NiPtF6 (R-3)
functional: r2SCAN
total magnetic moment per atom: 0.25 μ_B/atom
experiment: saturation moment per atom 0.136 μB (LiSbF6 type, 4.2 K, magnetization vs 1/H)

TiMoGe2Si2 (Amm2), -1% axial strain in the [001] direction
functional: CHGNet 0.3.0 (machine-learned potential)
volume: 14.9 Å3/atom

ZrNi2Si2 (I4/mmm)
functional: AM05
ΔHf: -0.92 eV atom⁻¹

ordered Hg0.25Mg0.75Se (P-43m)
functional: mBJ
conduction-band effective mass: 0.23 m_0

CdHgZn2Te4 (P-42m)
functional: CAM-B3LYP
theoretical energy band gap: 3.52 eV

BaLuPd2P2 (C2/m)
functional: PBEsol
theoretical energy band gap: 0.00 eV

CdCoSnSe4 (I-4)
functional: r2SCAN0
remark: not the ground state
volume: 27.2 Å3/atom

wurtzite InSb (P63mc), (0001) plane strained biaxially by -4.5%, remaining dimensions unchanged
functional: r2SCAN
mean nearest-neighbor separation: 2.748 Å
distance from indium to the closest atom in its first coordination shell: 2.748 Å
longest In–X distance (X = first-shell neighbor): 2.780 Å

ScRuGe (P-62m)
functional: SevenNet-0 (machine-learned potential)
ΔHf: -0.83 eV atom⁻¹

SrZnPt2Sn (I-4m2)
functional: SCAN
volume: 20.8 Å3/atom

Zn7S3Te4 (Imm2), under +3% shear between [001] and [100]
functional: PET-OMat-S (machine-learned potential)
energy difference ΔE with respect to the unstrained lattice: 2.392 meV per atom
σ_shear: 1.011 GPa

CaYIrRh3 (R3m)
functional: r2SCAN
DOS within ~0.2 eV of EF: 0.790 states/eV per atom

NaIn3 (I4/mmm)
functional: r2SCAN
density: 6.049 g/cm³
mean nearest-neighbor separation: 3.267 Å
lattice constant a: 4.620 Å
c: 9.452 Å
mean bond length between the Na site and its 12 nearest neighbours: 3.292 Å

AgGaSeTe (Cc), pressurized to 6 GPa
functional: MACE-MPA-0 (machine-learned potential)
remark: doubtful: this method may have relaxed the cell to another structure than the given one; without LO-TO splitting
highest-frequency Γ mode without LO–TO splitting: 248 1/cm

Ni2InSn (P4/mmm)
functional: HSE06
DOS within ~0.4 eV of EF: 0.235 states/eV per atom

YCdInO4 (R3m)
functional: MACE-MPA-0 (machine-learned potential)
bulk modulus K: 125 GPa

Ba2SrNiO4 (C2/c)
functional: rigid-ion Morse (force field)
remark: doubtful: it relaxed to a cell whose proportions differ from the given one's by over 8%
Voigt–Reuss–Hill shear modulus: 29.23 GPa
Young's modulus (Voigt–Reuss–Hill average): 75.79 GPa
highest Γ-point phonon frequency of the simulation cell: 648.0 1/cm
E_mix (ref. Ba3NiO4 and Sr3NiO4, both R-3c): 11.05 meV per atom
Poisson's ratio (Voigt–Reuss–Hill average): 0.296
isotropic aggregate VP: 4.247 km/s

ordered Rb0.5Li0.5I (Cmcm)
functional: WC
theoretical smallest valence-to-conduction band gap at the same k-point: 3.720 eV

GaTaO4 (F-43m)
functional: PET-OMAD-S (machine-learned potential)
softest optical mode frequency at q = 0 (negative if unstable): 13.63 1/cm

ZrTi3Te8 (R-3m)
functional: OFR2
theoretical energy band gap: 0.00 eV

ordered In0.8Ga0.2P0.6Sb0.4 (R3m), (11-20) in-plane biaxial strain of -0.8%
functional: SOGGA
energy difference ΔE with respect to the unstrained lattice: 1.142 meV per atom
⟨σ∥⟩ (tension positive): -0.836 GPa

cubic BN, -1% axial strain in the [111] direction
functional: PBEsol
volume: 5.8 Å3/atom
experiment: unstrained BN (F-43m): volume 5.91 Å³/atom (diffraction)

MgYPdCu (F-43m)
functional: SevenNet-l3i5 (machine-learned potential)
bulk modulus K: 77 GPa

AlB3P3As (Pm)
functional: PBEsol
volume: 14.2 Å3/atom